Q: What does r2SCAN+rVV10 give for bismuth incorporated on the tungsten sublattice in TiW2CN2 in P-6m2 (1 of 8 replaced)?
A: The D(E) averaged from about 0.4 eV below to about 0.4 eV above EF is 0.317 states/eV per atom.

Q: What does PBE give for niobium incorporated on the tungsten sublattice in Ta-W-Mo compound TaWMo in I4mm (Nb doping level: 11.1%)?
A: The D(E) averaged from about 0.4 eV below to about 0.4 eV above EF is 0.483 states/eV per atom.

Q: What does PBE give for a (110) surface slab of scandium vanadium silicide ScVSi4 (approximately 8 Å thick, indexed in the ordered unit cell, with La on the outermost Sc sites) (remark: doubtful: the cells may differ in a second way, such as a distortion that only some of them made, so their differences needn't come from the stated change)?
A: The D(E) averaged from about 0.2 eV below to about 0.2 eV above EF is 0.601 states/eV per atom, the degree of spin polarisation around EF is 5.20 % and the largest local spin magnetic moment μ_spin is 1.091 μ_B.

When Ag (Fm-3m) is measured, the mean surface energy is 1.14 J/m² (crystal-vapour).
Q: What does PET-MAD-S 1.6 (machine-learned potential) give for the silver (10-11) surface in R-3m (12.3 Å thick layer)?
A: The surface energy is 0.96 J/m².

Task: estimate the PBE0 result for the (001) surface plane of C2/c clinoferrosilite (ferrous metasilicate) (7.5 Å thick layer).
Answer: EA 4.01 eV

Q: What does EAM (force field) give for W2Mo5 in C2/m?
A: The atomic volume is 15.8 Å³ per atom.

As measured, TiSi2 (Fddd) has a = 4.8, b = 8.268, c = 8.552 Å (diffraction, on the paper's own axes) and a density of 4.126 g/cm³ (C54, X-ray).
Task: estimate the PBEsol result for C54 TiSi2 in Fddd.
Answer: lattice parameter along the a axis 4.762 angstrom, lattice parameter b 8.182 angstrom, c-axis length 8.498 angstrom, crystallographic density Dx 4.174 g cm⁻³, mean nearest-neighbour distance 2.523 angstrom and minimum nearest-neighbour distance 2.517 angstrom

Task: estimate the PBE result for W2MoSi3Ge3 in C2.
Answer: W2MoSi6–W2MoGe6 mixing energy (C222 endmembers as reference) 40.61 meV atom⁻¹

Q: What does LDA give for the tin cadmium telluride SnCdTe2 in R-3m?
A: The atomic volume is 28.4 Å³ per atom.

Q: What does PBE give for a neutral copper vacancy in Ru-Cu-Al compound RuCuAl4 in I422 (24-atom simulation cell)?
A: The D(E) averaged from about 0.4 eV below to about 0.4 eV above EF is 0.502 states/eV per atom.

Task: estimate the PBE+D3(BJ) result for the CsGaS2-mC16 (001) surface in C2/c (8.3 Å thick layer).
Answer: EA 2.65 eV

Q: What does PBEsol give for the lanthanum lutetium aluminum oxide La2LuAlO6 in C2/m?
A: The atomic volume is 12.6 Å³ per atom.

Q: What does PBEsol give for the (110) surface of YSc4N5 in C2/m (9.1 Å film)?
A: The computed bandgap energy is 0.55 eV.

Q: What does PBEsol give for the (001) surface of TiO2 in Pnma (4.5 Å film)?
A: The mean nearest-neighbour distance is 1.852 angstrom, the height difference between the highest and lowest nuclei in the film is 3.224 angstrom and the minimum nearest-neighbour distance is 1.804 angstrom.

Q: What does PBEsol give for tantalum incorporated on the titanium sublattice in zirconium titanium silicide ZrTiSi2 in Pmn21 (Ta doping level: 25%)?
A: The D(E) averaged from about 0.4 eV below to about 0.4 eV above EF is 0.388 states/eV per atom.

Task: estimate the PBEsol result for a neutral Cu vacancy in InCu3O2 in R-3m (24-atom cell) (remark: doubtful).
Answer: D(E) averaged from about 0.4 eV below to about 0.4 eV above EF 0.162 states/eV per atom